DFT results

compound; symmetry; system; functional; remark; result; expt.
rock-salt VN; -; at 4 GPa; r2SCAN-L; -; calculated band-gap energy 0.0 eV; VN (NaCl type, Fm-3m) at ambient pressure: band gap 0 eV (a metal, no gap)
Sr4ZnCdSi4O2S12; P-4; +3% uniaxial strain along [100]; PBEsol; doubtful; hole effective mass mh* harmonically averaged over directions 1.452 mₑ; -
α-PbO2; Pbcn; -1.6% uniaxial strain along [100]; PBEsol; -; mean atomic volume 14 Å3/atom; unstrained PbO2 (Pbcn): volume 13.49 Å³/atom (diffraction)
Ta₂PtSiGe; I4/m; -; N12; -; ΔHf -0.5 eV per atom; -
Ge₂N₂O; Cmc2₁; -0.75% uniaxial strain along [100]; mBJ; -; calculated band-gap energy 4.8 eV; -
SrZn3Ga; I4mm; -; WC; -; near-Fermi-level density of states (DOS, window half-width ≈ 0.2 eV) 0.453 states/eV per atom; -
Sr₂YScAg₄Zn₄; C2/m; -; r²SCAN; -; "density 6.078 g/cm3; avg. NN distance rNN 2.817 Å; lattice parameter a 17.05 Å; b lattice parameter 4.573 Å; c 7.929 Å; angle β between the conventional lattice vectors a and c 117.7 °"; -
NaHS; P4/nmm; -; LC-ωPBE; -; "calculated min. direct gap 9.533 eV; median photon energy hν for optical transitions 13.82 eV"; -
Y₂IrCo₃; R3̄m; -; r2SCAN+rVV10; -; ΔHf -0.4 eV per atom; -
Mg2Pt9Ru; P4/mmm; -; LDA; -; near-Fermi-level density of states (DOS, window half-width ≈ 0.4 eV) 0.982 states/eV per atom; -
Pb₂ZnSnTe₄; P2/m; -; r²SCAN; -; mean bond length between the Zn site and its 6 nearest neighbours 2.992 Å; -
In₂Al₄PSb₅; Cm; -3.6% biaxial strain in the (001) plane; MACE-MPA-0 (machine-learned potential); -; mean atomic volume 29 Å3/atom; -
GeSeO; P3₁; -; TASK; -; hole effective mass mh* harmonically averaged over directions 1.107 mₑ; -
UV2; Fd-3m; -; PBEsol; -; min. optical phonon freq. at Γ (imag. as negative) 96.59 cm⁻¹; -
HgCd₄S₃Se₂; Imm2; -; HSE06; -; calculated min. direct gap 1.438 eV; -
HfMn2Cu3; P4/mmm; on the lattice of HfMn2Zn3; r²SCAN; -; "near-Fermi-level density of states (DOS, window half-width ≈ 0.4 eV) 0.680 states/eV per atom; spin polarization ratio near the Fermi energy 7.77 %; max. atomic spin moment ms 4.212 Bohr magnetons"; -